Calculated properties

| Crystal | Space group | System | Theory | Calculated band gap [eV] | measured |
|---|---|---|---|---|---|
| Mo4S5SeTe2 | Cm | - | DFT (PBE) | 0.6 | - |
| Na$_2$H$_4$NiSe$_2$O$_{10}$ | P-1 | +2% isotropic strain within the (100) plane | r²SCAN0 | 6.0 | - |
| Hf$_2$RuNi | P4/mmm | - | DFT (LDA) | 0.0 | - |
| cubic perovskite BaTiO$_3$ | - | - | DFT (PBEsol) | 1.8 | band gap 3.41 eV (thermal gap from high-temperature equilibrium conductivity (above 600 C), conductivity minimum vs PO2) |
| BaSrHfTiO6 | Pmmm | -1% biaxial strain in the (100) plane | DFT (r2SCAN) | 2.9 | - |
| CsBr | Fm-3m | constrained to the CsCl lattice | HSE06@PBE | 5.9 | unstrained CsBr (Pm-3m): band gap 7.3 eV |
| Y$_2$O$_3$ | R-3c | -0.75% isotropic strain within the (0001) plane | GLLB-SC | 8.2 | unstrained Y2O3 (Ia-3): band gap 5.6 eV (approximate) |
| Al$_2$AsP | P3m1 | - | DFT (PBE) | 1.6 | - |
| In₈SeSTe₆ | Cmm2 | under an applied pressure of 2 GPa | vdW-DF-C09 | 0.0 | - |
| In$_7$AlP$_3$Sb$_5$ | P3m1 | constrained to the In$_7$AlAs$_3$Sb$_5$ lattice | DFT (PBE) | 0.0 | - |
| Mg$_2$ScGa$_3$O$_8$ | R-3m | - | DFT (PBEsol) | 3.3 | - |
| SnO$_2$ | P4$_2$/nmc | - | GW (G0W0@PBE) | 1.9 | SnO2 (P42/mnm): band gap 3.5 eV (approximate) |
| anatase HfO$_2$ | - | - | MS2 | 4.7 | HfO2 (phase not stated): band gap 6.0 eV (gate oxide) |
| rock-salt CaS | Fm-3m | +4.5% shear strain between [110] and [001] | B3PW91 | 4.1 | unstrained CaS (Fm-3m): band gap 4.4 eV |
| Zn$_6$SeTe$_5$ | P3m1 | - | DFT (PBE) | 0.7 | - |
| CoPt$_2$Al | R3m | - | DFT (PBEsol) | 0.0 | - |